formula & space group & case & functional & remark & result & experimental value \\
\hline
ordered CdS₀.₅Se₀.₅ & No. 115 & (001) biaxial strain, ε = -1.2% & PET-OMAD-S (machine-learned potential) & - & mean atomic volume 26 Å3/atom & - \\
BiInS₃ (bismuth indium sulfide) & No. 11 & - & DFT (PBEsol) & - & mean atomic volume 25 Å3/atom & - \\
ordered InSe₀.₅S₀.₅ & No. 187 & -0.5% axial strain in the [112̄0] direction & PET-OMAD-S+D3(BJ) (machine-learned potential) & - & strain-induced change in total energy 0.139 meV per atom; uniaxial stress (tension positive) -0.323 GPa & - \\
sinoite (disilicon dinitride oxide) & - & (001) biaxial strain, ε = +0.5% & DFT (PBE) & - & calculated minimum direct energy gap 4.860 eV & - \\
Mg₂SnTiO₆ (magnesium tin titanium oxide) & No. 123 & at 3 GPa & PET-OMat-S (machine-learned potential) & - & mean atomic volume 12 Å3/atom & - \\
Nb₃S₅Se & - & 2D form & DFT (PBE) & - & electronic density of states near the Fermi level (within about 0.2 eV) 0.774 states/eV per atom & - \\
intermetallic MoRu₃ & No. 194 & - & DFT (PBE) & - & calculated density 11.64 g/cm3; mean NN distance 2.694 angstrom; cell length a 5.494 angstrom; lattice constant c 4.355 angstrom; average distance from the Ru site to its 12 nearest neighbors 2.720 angstrom & - \\
chalcopyrite AGSe & No. 122 & - & PBE+D3 & - & elastic stiffness coefficient c33 64.97 GPa; elastic stiffness coefficient c44 20.42 GPa; Poisson's ratio (Hill) 0.370; longitudinal acoustic velocity (polycrystalline average) 3.757 km/s; v_t (polycrystal) 1.709 km/s; elastic Debye temperature θ_D 196.3 K & C33 70.7 GPa (inelastic neutron scattering), C44 21.2 GPa (inelastic neutron scattering), Debye temperature 156 K (chalcopyrite) \\
Cr2NbN3 & Immm & - & vdW-DF-cx & - & heat of formation -1.0 eV/atom & - \\
CdI2-type rhodium ditelluride & - & (0001) biaxial strain, ε = -1.2% & DFT (PBEsol) & without LO-TO splitting & top zone-centre optical mode 200 cm^-1 & - \\
RbYCr2O6 & P4/mmm & -2.4% uniaxial strain along [100] & DFT (PBE) & - & DOS at the Fermi level 0.409 states/eV per atom; spin polarization near E_F 100 %; largest single-site spin moment (m_max) 1.606 Bohr magnetons; strain-induced change in total energy 4.194 meV per atom; uniaxial stress (tension positive) -4.799 GPa & - \\
Ga₄N (gallium nitride) & No. 221 & fixed Ni₄N cell & DFT (PBE) & without LO-TO splitting & top zone-centre optical mode 743 cm^-1 & - \\
Fe₃Co₃Pb₂C₂ (iron cobalt lead carbide) & No. 47 & (100) biaxial strain, ε = +0.5% & DFT (PBEsol) & - & electronic density of states near the Fermi level (within about 0.2 eV) 1.002 states/eV per atom; spin polarization near E_F -17.45 %; largest single-site spin moment (m_max) 1.581 Bohr magnetons; strain-induced change in total energy 0.109 meV per atom; average in-plane stress (σ_xx + σ_yy)/2 (tensile > 0) 1.440 GPa & - \\
Sr₂AlNbO₆ (strontium aluminum niobate) & No. 123 & (001) biaxial strain, ε = +1.6% & PBE0@PBE & - & calculated minimum direct energy gap 3.739 eV & - \\
TiO₂ (titania) & No. 154 & (0001) biaxial strain, ε = -0.75% & PBEsol0 & - & calculated bandgap energy 5.8 eV & unstrained TiO2 (tetragonal): band gap 3.1 eV \\
VPtS₄ (vanadium platinum sulfide) & No. 12 & - & vdW-DF2 & - & electronic density of states near the Fermi level (within about 0.2 eV) 0.367 states/eV per atom; spin polarization near E_F 73.56 %; largest single-site spin moment (m_max) 1.227 Bohr magnetons & - \\
ordered Sn₀.₅Si₀.₅O₂ & No. 9 & -1.2% axial strain in the [010] direction & rigid-ion Morse (force field) & doubtful: it relaxed to a cell whose proportions differ from the given one's by over 8% & mean atomic volume 16 Å3/atom & - \\
KVOSe & No. 25 & - & DFT-LDA & - & total magnetic moment per atom 0.5 μB per atom & - \\
intermetallic Mn₆PtNi₅ & No. 10 & - & PET-OMat-S (machine-learned potential) & - & lowest optical-branch frequency at the BZ center (negative for an imaginary mode) 78.28 cm^-1 & - \\
alpha-germanium monoselenide & - & (100) biaxial strain, ε = +2% & rVV10 & - & mean atomic volume 26 Å3/atom & unstrained GeSe (Pnma): volume 22.57 Å³/atom (diffraction) \\
Nb & Im-3m & - & PBEsol+SOC & - & DOS at the Fermi level 1.469 states/eV per atom; average Fermi velocity 5.880 10⁵ m/s & - \\
ScGe2SbTe5 & P3m1 & +2% biaxial strain in the (0001) plane & HSE06 hybrid DFT & doubtful: the step to a band edge, which was taken from another method's bands, may not hold here & calculated bandgap energy 0.6 eV & - \\
MgZn4O5 & R3m & - & BLYP & doubtful: it includes the strain energy of another functional's geometry & heat of formation -1.9 eV/atom & - \\
ordered FeS₀.₇₅Te₀.₂₅ & No. 99 & - & vdW-DF & - & electronic density of states near the Fermi level (within about 0.2 eV) 0.627 states/eV per atom; largest single-site spin moment (m_max) 0.038 Bohr magnetons & - \\